Simulation summary

Formula & Space group & Case & lab value & Method & Remark & Result \\
\hline
ordered CdS₀.₂₅Se₀.₇₅ & Pmmm, #47 & - & - & r2SCAN & doubtful: the gap is so narrow that the bands may be crossed or inverted & calculated smallest valence-to-conduction band gap at the same k-point 0.241 eV \\
HfZrS₃Se & Cm, #8 & - & - & B3PW91 & - & calculated smallest valence-to-conduction band gap at the same k-point 1.959 eV \\
TiSi4C5 & I-4 & - & - & HSE06 & - & calculated smallest valence-to-conduction band gap at the same k-point 2.753 eV \\
HgMg₄S₂Te₃ & R3m, #160 & - & - & PBEsol & - & calculated smallest valence-to-conduction band gap at the same k-point 0.392 eV \\
InSb₂O₄Br & P4/mmm, #123 & - & - & evGW0@r2SCAN & - & calculated smallest valence-to-conduction band gap at the same k-point 2.717 eV; median photon energy hν for optical transitions 6.742 eV \\
Ga₄Al₃PAs₆ & R3m, #160 & -1.5% [0001] uniaxial strain & - & HSE06 & - & calculated smallest valence-to-conduction band gap at the same k-point 1.751 eV; total energy per atom referenced to zero strain 2.278 meV/atom; tension-positive uniaxial stress -2.155 GPa \\
Rb₂PtSe₂ & Immm, #71 & biaxially strained by +1.2% in the (100) plane & - & B3LYP & - & calculated smallest valence-to-conduction band gap at the same k-point 2.891 eV; total energy per atom referenced to zero strain 1.419 meV/atom; mean in-plane normal stress in the tension-positive convention 0.591 GPa \\
calcium orthostannate & Pnma, #62 & - & Ca2SnO4 (Pbam): band gap 5.05 eV & GW (G₀W₀@r2SCAN) & - & calculated smallest valence-to-conduction band gap at the same k-point 4.606 eV \\
potassium cyanide & Pmmn, #59 & - & - & HSE06 & - & calculated smallest valence-to-conduction band gap at the same k-point 7.134 eV \\
Sc₂ZnSiO₆ & R3, #146 & - & - & HSE06 & - & calculated smallest valence-to-conduction band gap at the same k-point 5.825 eV; directionally averaged hole effective mass (harmonic mean) 1.370 m0 \\
manganese aluminum germanide & I4mm, #107 & fixed MnAlSi cell & - & r2SCAN & - & calculated smallest valence-to-conduction band gap at the same k-point 0.981 eV \\
GaAl₂PSb₂ & P3m1, #156 & biaxially strained by +2.4% in the (0001) plane & - & HSE06 & - & calculated smallest valence-to-conduction band gap at the same k-point 0.181 eV \\
ZnIn₄P₄Se & R3m, #160 & - & - & r2SCAN & - & calculated smallest valence-to-conduction band gap at the same k-point 0.977 eV \\
Ca₃Sb₂S₄Te₂ & R3̄m, #166 & biaxially strained by +0.75% in the (0001) plane & - & HSE06+D3(BJ) & - & calculated smallest valence-to-conduction band gap at the same k-point 1.313 eV; total energy per atom referenced to zero strain 0.921 meV/atom; mean in-plane normal stress in the tension-positive convention 0.783 GPa \\
wurtzite gallium phosphide & P6₃mc, #186 & under 1.5 GPa pressure & GaP (P63mc): band gap 2.19 eV (nanostructure, film, 10 K, photoluminescence excitation) & evGW0@PBEsol & - & calculated smallest valence-to-conduction band gap at the same k-point 2.323 eV \\
Sc₂PbTiO₆ & R3, #146 & biaxially strained by +3.6% in the (0001) plane & - & r2SCAN & - & calculated smallest valence-to-conduction band gap at the same k-point 2.880 eV \\
Ga₂Al₂BP₅ & R3m, #160 & - & - & HSE06 & - & calculated smallest valence-to-conduction band gap at the same k-point 1.641 eV \\
LiZn₂AlS₄ & I4̄2m, #121 & - & - & PBEsol & - & calculated smallest valence-to-conduction band gap at the same k-point 2.853 eV \\
rock-salt aluminum nitride & - & -3% (110) biaxial strain, out-of-plane dimension fixed & AlN (F-43m): smallest direct gap 5.93 eV (film, spectroscopic ellipsometry) & HSE06 & - & calculated smallest valence-to-conduction band gap at the same k-point 7.993 eV \\
Ag2LuGaSe2Te2 & C2 & - & - & LDA & - & calculated smallest valence-to-conduction band gap at the same k-point 0.935 eV \\
Sn3GeS2Se6 & P3m1 & +1.2% uniaxial strain along [1-100] & - & HSE12 & - & calculated smallest valence-to-conduction band gap at the same k-point 1.269 eV \\
LiYSe₂ & I4₁/amd, #141 & fixed LiYS₂ cell & - & mBEEF & - & calculated smallest valence-to-conduction band gap at the same k-point 2.036 eV \\
InSb₃STe₅ & Pm, #6 & - & - & HSE06+D3(BJ) & - & calculated smallest valence-to-conduction band gap at the same k-point 0.812 eV \\
BaSr₃Mg₂As₄ & Cm, #8 & +1.5% [001] uniaxial strain & - & r2SCAN & - & calculated smallest valence-to-conduction band gap at the same k-point 1.443 eV \\
BeZn4S2Se3 & R3m & - & - & HSE06 & - & calculated smallest valence-to-conduction band gap at the same k-point 2.751 eV \\
Ag₂HgSiSe₃Te & Cm, #8 & biaxially strained by +1.5% in the (001) plane & - & r2SCAN & - & calculated smallest valence-to-conduction band gap at the same k-point 0.267 eV \\
magnesium orthotitanate & Pbam, #55 & - & - & DD-r2SCANH & - & calculated smallest valence-to-conduction band gap at the same k-point 5.145 eV \\
CaMg₂As₂O₈ & P3̄, #147 & - & - & DD-RSH-CAM & - & calculated smallest valence-to-conduction band gap at the same k-point 8.496 eV \\
ordered In₀.₂Ga₀.₈P & I4̄m2, #119 & fixed InGa₄As₅ cell & - & r2SCAN & - & calculated smallest valence-to-conduction band gap at the same k-point 1.036 eV \\
Mg2CdSe2Te & Cmc21 & - & - & PBEsol & - & calculated smallest valence-to-conduction band gap at the same k-point 1.782 eV \\
pyrite platinum pernitride & - & +1.5% [001] uniaxial strain & - & LMBJ & - & calculated smallest valence-to-conduction band gap at the same k-point 1.922 eV \\
Ce₂N₂Se & P3̄m1, #164 & biaxially strained by -1% in the (0001) plane & - & DD-r2SCANH & - & calculated smallest valence-to-conduction band gap at the same k-point 1.747 eV \\